Calculations on Ba3NaO6Sb in R-3c with DFT-HSE06 yield a calculated widest DOS gap near the Fermi level EF of 4.688 eV and a calculated energy gap between occupied and unoccupied states of 4.688 eV.
With DD-r2SCANH, we obtain for a Bi-on-P substitution in chalcopyrite CdP2Sn (1 out of 16) a calculated widest DOS gap near the Fermi level EF of 0.990 eV and a calculated energy gap between occupied and unoccupied states of 0.990 eV. Experiment gives undoped CdP2Sn (I-42d) a band gap of 1.14 eV.
Calculations on wurtzite CdSe with TASK yield a calculated widest DOS gap near the Fermi level EF of 2.039 eV and a calculated energy gap between occupied and unoccupied states of 2.039 eV. Measurements on it find a band gap of 1.74 eV (300 K).
With AM05, we obtain for a C-on-N substitution (site 1 of 8) in Al3Ga3In2N8 in R3m (dopant: C, 3.12%) a calculated widest DOS gap near the Fermi level EF of 0.653 eV and a calculated energy gap between occupied and unoccupied states of 0.000 eV.
Calculations on a neutral Sn-site vacancy in Rb2S4SnTh in P2/m (32-atom host supercell) with DFT-HSE06 (remark: doubtful) yield a calculated widest DOS gap near the Fermi level EF of 1.312 eV.
Calculations on a Sb-on-In substitution in h-InO3Y (1 out of 6) with DD-RSH-CAM yield a calculated widest DOS gap near the Fermi level EF of 3.106 eV and a calculated energy gap between occupied and unoccupied states of 3.106 eV. When undoped InO3Y (P63cm) is measured, the band gap is 3.8 eV (powder, diffuse reflectance edge).
With DFT-HSE06, we obtain for a Te-on-S substitution in AsFrNa2S4 in I-42m (1 out of 16) a calculated widest DOS gap near the Fermi level EF of 2.784 eV and a calculated energy gap between occupied and unoccupied states of 2.784 eV.
With DD-RSH-CAM, we obtain for BiClO2Sr in P21/m a calculated widest DOS gap near the Fermi level EF of 5.970 eV and a calculated energy gap between occupied and unoccupied states of 5.970 eV. When BiClO2Sr (Cmcm) is measured, the band gap is 3.5 eV (powder).
With DD-RSH-CAM, we obtain for monazite-type BiO4P in P21/c a calculated widest DOS gap near the Fermi level EF of 6.590 eV and a calculated energy gap between occupied and unoccupied states of 6.590 eV. Measurements on it find a band gap of 3.92 eV (powder, diffuse reflectance).
Calculations on a Ta-on-Bi substitution in Bi4Ge3O12 in I-43d (1 out of 8) with DFT-HSE06 yield a calculated widest DOS gap near the Fermi level EF of 2.648 eV, a calculated energy gap between occupied and unoccupied states of 0.026 eV, a total spin moment per cell of 2 μB and a largest atomic spin magnetic moment of 0.108 μB. Experiment gives undoped Bi4Ge3O12 (eulytite, I-43d) a band gap of 4.1 eV (298 K, approximate).
Calculations on a neutral Ca-site vacancy in CaN4Si2Zn in I-4 (40-atom host supercell) with HISS yield a calculated widest DOS gap near the Fermi level EF of 3.629 eV, a calculated energy gap between occupied and unoccupied states of 0.000 eV, a total spin moment per cell of 2 μB and a largest atomic spin magnetic moment of 0.284 μB.
Calculations on a Pd-on-Te substitution (site 5 of 5) in Ga7Te10 in R32 (1 out of 20) with DFT-r2SCAN yield a calculated widest DOS gap near the Fermi level EF of 0.736 eV and a calculated energy gap between occupied and unoccupied states of 0.736 eV.
Calculations on a Te-on-vanadium substitution in ilmenite-type CuO3V in R-3 (1 out of 8) with DFT-HSE06 yield a calculated widest DOS gap near the Fermi level EF of 0.864 eV and a calculated energy gap between occupied and unoccupied states of 0.000 eV.
Calculations on a neutral F interstitial in double perovskite Ca2InO6Os (40-atom host supercell) with BEEF-vdW (remark: not the ground state) yield a calculated widest DOS gap near the Fermi level EF of 0.254 eV and a calculated energy gap between occupied and unoccupied states of 0.000 eV.
Calculations on neutral interstitial B in AlAs3BGa in Cm (36-atom host supercell) with DFT-r2SCAN yield a calculated widest DOS gap near the Fermi level EF of 0.927 eV and a calculated energy gap between occupied and unoccupied states of 0.000 eV.
With DFT-HSE06, we obtain for BaIrSbO6 in P312 a calculated widest DOS gap near the Fermi level EF of 2.018 eV, a calculated energy gap between occupied and unoccupied states of 1.458 eV and a largest atomic spin magnetic moment of 1.227 μB.
With WC, we obtain for a neutral P vacancy in CrPO5 in Cc (28-atom cell) a calculated widest DOS gap near the Fermi level EF of 1.328 eV and a calculated energy gap between occupied and unoccupied states of 0.144 eV.
With DFT-HSE06, we obtain for a Br-on-Cl substitution (site 4 of 4) in Cl4CuLi3 in R3m (1 out of 16) a calculated widest DOS gap near the Fermi level EF of 3.653 eV and a calculated energy gap between occupied and unoccupied states of 3.653 eV.
Calculations on Zn substituting for In in Cu2InAlO4 in Imm2 (1 in 4) with DFT-HSE06 (remark: doubtful: the run may have ended in a false, metastable or unconverged electronic or spin state) yield a calculated widest DOS gap near the Fermi level EF of 1.706 eV, a calculated energy gap between occupied and unoccupied states of 0.000 eV and a largest atomic spin magnetic moment of 0.289 μB.
Calculations on a Ga-on-Sn substitution (site 1 of 2) in S4SnZr in P1 (1 out of 4) with HSE06+D3(BJ) yield a calculated widest DOS gap near the Fermi level EF of 0.363 eV and a calculated energy gap between occupied and unoccupied states of 0.000 eV.
Calculations on a Sn-on-Bi substitution in Bi2O4Sr in R-3m (1 out of 8) with HSE06+D3(BJ) (remark: doubtful) yield a calculated widest DOS gap near the Fermi level EF of 1.036 eV, a total spin moment per cell of 0.500 μB and a largest atomic spin magnetic moment of 0.050 μB.
With r2SCAN+rVV10, we obtain for a Sb-on-Te substitution in ordered WSe1.5Te0.5 in Pmm2 (1 out of 4) a calculated widest DOS gap near the Fermi level EF of 0.748 eV and a calculated energy gap between occupied and unoccupied states of 0.000 eV.
With HSE06+D3, we obtain for an Ir-on-Ga substitution (site 2 of 2) in gamma-GaSe (1 out of 14) a calculated widest DOS gap near the Fermi level EF of 1.283 eV, a calculated energy gap between occupied and unoccupied states of 1.283 eV, a total spin moment per cell of 2 μB and a largest atomic spin magnetic moment of 1.111 μB. Experimentally, undoped GaSe (R3m) has a band gap of 2.1 eV (Photoluminescence).
Calculations on Cd2Te3Zn in Pm with mBJ yield a calculated widest DOS gap near the Fermi level EF of 1.838 eV and a calculated energy gap between occupied and unoccupied states of 1.838 eV.
Calculations on a Sb-on-Te substitution in AgFSrTe in P4/nmm (1 out of 8) with DFT-HSE06 yield a calculated widest DOS gap near the Fermi level EF of 1.490 eV, a calculated energy gap between occupied and unoccupied states of 0.000 eV and a largest atomic spin magnetic moment of 0.282 μB.
Calculations on a Ru-on-Ag substitution in AgCNO in P21/m (1 out of 8) with DD-PBE0 yield a calculated widest DOS gap near the Fermi level EF of 3.428 eV, a calculated energy gap between occupied and unoccupied states of 3.428 eV, a total spin moment per cell of 3 μB and a largest atomic spin magnetic moment of 2.131 μB.
With PBE0, we obtain for a neutral Zn-site vacancy (site 2 of 5) in Cd2MgO8Zn5 in Pm (32-atom host supercell) a calculated widest DOS gap near the Fermi level EF of 1.361 eV, a calculated energy gap between occupied and unoccupied states of 0.780 eV, a total spin moment per cell of 2 μB and a largest atomic spin magnetic moment of 0.469 μB.
Calculations on Pb substituting for In in InNbO4 in C2/m (1 in 6) with DFT-HSE06 yield a calculated widest DOS gap near the Fermi level EF of 1.848 eV, a calculated energy gap between occupied and unoccupied states of 1.177 eV, a total spin moment per cell of 1 μB and a largest atomic spin magnetic moment of 0.200 μB.
Calculations on a neutral Sc-on-K antisite defect (site 1 of 2) in Cl6K3Sc in R-3 (30-atom host supercell) with DD-RSH-CAM yield a calculated widest DOS gap near the Fermi level EF of 4.349 eV, a calculated energy gap between occupied and unoccupied states of 1.975 eV, a total spin moment per cell of 2 μB and a largest atomic spin magnetic moment of 0.693 μB.
Calculations on Ga2S2Te in I41md with HSEsol yield a calculated widest DOS gap near the Fermi level EF of 3.009 eV and a calculated energy gap between occupied and unoccupied states of 3.009 eV.
With DFT-r2SCAN, we obtain for a S-on-Si substitution (site 2 of 2) in β-B3Si (1 out of 8) a calculated widest DOS gap near the Fermi level EF of 0.872 eV and a calculated energy gap between occupied and unoccupied states of 0.872 eV. As measured, undoped B3Si (Imma) has a band gap of 2.0 eV (diffuse reflectance).
Calculations on B substituting for Be in BeH2O2 in P212121 (1 in 8) with DFT-r2SCAN yield a calculated widest DOS gap near the Fermi level EF of 5.593 eV and a calculated energy gap between occupied and unoccupied states of 0.000 eV.